Computed values

Compound, Symmetry, Functional, E_form [eV/atom], experiment
Cs2ZnSnTe4, C2/c, r²SCAN+rVV10, -0.80, -
Bi4Pt4O13, F-43m, DFT (r2SCAN), -0.90, -
orthorhombic Cs2PbSnBi2, Pnma, DFT (r2SCAN), -0.37, -
hexagonal Sr2PtIn2As3, P-6m2, DFT (r2SCAN), -0.93, -
Zn4BeS5, I-4m2, hybrid DFT (HSE06), -0.99, -
Na8Be6Si41, Pmm2, DFT (r2SCAN), 0.05, -
Fe2TiO5, Pbcn, r²SCAN+U, -2.17, "Fe2TiO5 (pseudobrookite, Cmcm): formation enthalpy = -1753.5 kJ/mol (298 K)"
tetragonal Co5Ga8, I41/a, DFT (r2SCAN), -0.08, -
monoclinic Sn23O44, C2/m, DFT (r2SCAN), -1.83, -
tetragonal Cu2BeSnTe4, I-4, r²SCAN+rVV10, -0.23, -
orthorhombic KGaO2 (potassium metagallate), Pbca, DFT (r2SCAN), -2.04, -
Bi2Ru2O7, Fd-3m, SCAN, -1.19, -
hexagonal MoCrC2, P-6m2, DFT (r2SCAN), 0.03, -
Rh4Si3As, Cmc21, DFT (r2SCAN), -0.79, -
BaTi2Ge2Te3, Cmcm, DFT (r2SCAN), -0.95, -
tetragonal SrThOs2Ir2Si4, P-4m2, DFT (r2SCAN), -0.88, -
Heusler Ni2TaAl, -, r²SCAN+rVV10, -0.47, -
tetragonal Na4Ca4Mn8Sn3Sb5, P4mm, DFT (r2SCAN), -0.54, -
antifluorite Be2B, Fm-3m, DFT-PBEsol, 0.05, "formation enthalpy = -16.7 kcal/mol, or -0.241 eV/atom (298 K)"
TaIrGe, F-43m, DFT (r2SCAN), -0.71, -
TlAgS, Pnma, DFT (r2SCAN), -0.29, "formation enthalpy = -72.91 kJ/mol, or -0.2519 eV/atom (298 K, EMF)"
orthorhombic In4GaN5, Cmc21, DFT (r2SCAN), -0.19, -
tetragonal HgZnSnTe4, P-421m, r²SCAN+rVV10, -0.26, -
Pd2HfS6, P-3m1, r²SCAN+rVV10, -0.75, -